crystal	space group	system	experiment	method	remark	calculated band gap [eV]
CaAg₃Ga	I4mm	on the lattice of BaAg3Ga	-	r²SCAN	-	0.00
PdCu₂Sn₂	P6̄m2	-	-	HSE12s	-	0.00
ordered CuGaSe₁.₅S₀.₅	C2	at 3 GPa	CuGaSe1.5S0.5 (alloy, I-42d) at ambient pressure: band gap 1.87 eV (experimental value quoted from Samanta)	evGW0@r2SCAN	-	1.34
ordered PbS₀.₅Se₀.₅	I4₁/amd	-	PbS0.5Se0.5 (alloy, Fm-3m): band gap 0.33 eV (300 K)	HSE06	-	0.80
Rb₂Mg₂AsBi	P4mm	-	-	HSE06	-	1.10
delafossite CuAlO2	R-3m	-	-	HSE06	-	3.52
ordered Mg₀.₂Zn₀.₈Te	I4̄	-	-	DSH	-	2.85
Pb₂MgSnSe₄	P2/m	on the lattice of Pb2CdSnSe4	-	HSE06	-	0.27
beta-divanadium pentoxide	-	-2.4% biaxial strain in the (001) plane	unstrained V2O5 (Pmmn): band gap 2.2 eV (indirect)	DD-r2SCANH	-	3.33
TiAl3-type Pd₃In	I4/mmm	at 7.5 GPa	-	AM05	-	0.00
wolframite-type magnesium wolframate	P2/c	+2.25% shear strain between [100] and [010]	unstrained MgWO4 (P2/c): band gap 4.95 eV (77 K, excitation threshold of thermally stimulated luminescence)	HSE06	-	4.87
CoSn2	I4/mcm	-	-	MS2	-	0.00
K₂CsOBr	P4/mmm	-	-	GAM	-	0.27
Ti₂SnS₂Se₄	P3m1	on the lattice of Hf2SnS2Se4	-	rev-vdW-DF2	doubtful: the gap is so narrow that the bands may be crossed or inverted	0.04
NbTi₃Sb₂P₂	P3m1	-	-	LDA	-	0.00
MoAl₅	R3̄c	-	-	PBEsol	-	0.00